{"formula": "V3Hf2Ta3C8", "sg": "Pm", "case": "+1% biaxial strain in the (100) plane", "xc": "r2SCAN+rVV10", "computed band gap [eV]": 0.00}
{"formula": "2H-CuInO₂", "xc": "LDA", "computed band gap [eV]": 0.45}
{"formula": "Ag₆STeCl₂", "sg": "C2", "xc": "HSE06@PBE", "computed band gap [eV]": 1.41}
{"formula": "Cd₄TeS₃", "sg": "P4̄3m", "case": "uniaxially strained by +0.8% along [111]", "xc": "LDA", "computed band gap [eV]": 0.49}
{"formula": "titanium tungsten aluminum carbide Ti₃W₃Al₂C₄", "sg": "P3̄m1", "case": "-2.25% biaxial strain parallel to (101̄0), zero out-of-plane strain", "xc": "GGA-PBE", "computed band gap [eV]": 0.00}
{"formula": "NaCaAsO4", "sg": "Pnma", "xc": "HSEsol", "computed band gap [eV]": 5.37}
{"formula": "LaLuAl2O6", "sg": "P4/mmm", "case": "at 2 GPa", "xc": "LAK", "computed band gap [eV]": 3.91}
{"formula": "cobalt nickel silicide Co₃NiSi₄", "sg": "R3", "case": "-2% equibiaxial strain in (112̄0)", "xc": "LDA", "computed band gap [eV]": 0.00}
{"formula": "Ni₄SiGe₃", "sg": "Pm", "case": "6 GPa", "xc": "LDA", "computed band gap [eV]": 0.00}
{"formula": "VNb2TaC4", "sg": "R3m", "case": "+1.5% uniaxial strain along [0001], other dimensions held", "xc": "GGA-PBE", "computed band gap [eV]": 0.00}
{"formula": "BeCd4Se2Te3", "sg": "Cm", "case": "+1% uniaxial strain along [001]", "xc": "HSE06@PBE", "computed band gap [eV]": 1.29}
{"formula": "Ga₂AlB₃N₆", "sg": "Amm2", "case": "3 GPa", "xc": "HSE06@PBE", "computed band gap [eV]": 3.60}
{"formula": "ferroelectric orthorhombic HfO₂", "case": "-1.5% equibiaxial strain in (001)", "xc": "GGA-PBEsol", "computed band gap [eV]": 4.29, "measured": "unstrained HfO2 (monoclinic, P21/c): band gap 6.0 eV (approximate)"}
{"formula": "SnGe₄STe₄", "sg": "R3m", "xc": "rVV10", "computed band gap [eV]": 0.63}
{"formula": "B2 RuAl", "sg": "Pm-3m", "case": "+1.5% biaxial strain in the (111) plane", "xc": "WC+SOC", "computed band gap [eV]": 0.00, "measured": "unstrained RuAl (Pm-3m): band gap 0 eV (metallic, no gap)"}
{"formula": "aluminum antimonide AlSb", "case": "+2.4% equibiaxial strain in (111)", "xc": "HSE06@PBE", "computed band gap [eV]": 1.30, "measured": "unstrained AlSb (F-43m): band gap 1.58 eV (indirect)"}
{"formula": "GaS", "case": "sheet", "xc": "HSE06", "computed band gap [eV]": 3.38}
{"formula": "Cd₄SSe₃", "sg": "Cm", "case": "uniaxially strained by +1% along [010]", "xc": "AM05", "computed band gap [eV]": 0.68}
{"formula": "InGa3As2Sb2", "sg": "Amm2", "xc": "r²SCAN", "computed band gap [eV]": 0.00}
{"formula": "hafnium chromium nitride Hf₂CrN₃", "sg": "P3̄m1", "case": "+4.5% biaxial strain parallel to (0001), zero out-of-plane strain", "xc": "GGA-PBE", "computed band gap [eV]": 0.00}
{"formula": "CdSiAs₂", "sg": "P3m1", "case": "3 GPa", "xc": "r²SCAN", "computed band gap [eV]": 0.00, "measured": "CdSiAs2 (chalcopyrite, I-42d) at ambient pressure: band gap 1.55 eV (298 K, direct)"}
{"formula": "tin zinc oxide SnZnO₂", "sg": "Pm", "case": "1 GPa", "xc": "rev-vdW-DF2", "computed band gap [eV]": 0.49}
{"formula": "strontium calcium telluride SrCaTe₂", "sg": "P4/mmm", "xc": "GGA-PBEsol", "computed band gap [eV]": 1.47}
{"formula": "scandium indium nitride Sc₃In₂N₅", "sg": "Immm", "case": "10 GPa", "xc": "GGA-PBE", "computed band gap [eV]": 0.95}
{"formula": "Ni₂Bi₂S₃Se₃", "sg": "R3", "xc": "LDA", "computed band gap [eV]": 0.00}
{"formula": "WMoSeTe₃", "sg": "P3m1", "case": "-1.2% equibiaxial strain in (0001)", "xc": "PBE0@PBE", "computed band gap [eV]": 1.72}
{"formula": "Ru6Ge2Si", "sg": "P-6", "case": "+1% biaxial strain in the (0001) plane", "xc": "WC", "computed band gap [eV]": 0.00}
{"formula": "beryllium sulfide BeS₂", "sg": "Cccm", "case": "+4.5% biaxial strain parallel to (001), zero out-of-plane strain", "xc": "SCAN", "computed band gap [eV]": 1.28}
{"formula": "Ga₂B₃As₅", "sg": "R3m", "xc": "HSE06", "computed band gap [eV]": 0.90}
{"formula": "CdTiN2", "sg": "R-3m", "xc": "RPBE", "computed band gap [eV]": 0.84}
{"formula": "barium titanium tin oxide Ba₂TiSnO₆", "sg": "P4/mmm", "xc": "HSE06", "remark": "doubtful: the step to a band edge, which was taken from another method's bands, may not hold here", "computed band gap [eV]": 3.23}
{"formula": "yttrium aluminum nitride YAl₄N₅", "sg": "Immm", "xc": "GGA-PBE", "computed band gap [eV]": 1.61}